## cubic BAs (F-43m), on the r2SCAN structure
G0W0 and the Wannier-Mott model, for the lowest exciton, which may be dark or indirect results
remark: estimated for the indirect exciton, with the direct one at 4.27 eV, and with the binding by the Wannier–Mott model
calculated optical gap: 2.05 eV
observed: band gap = 1.83 eV (zincblende, single crystal, UV-Vis transmission)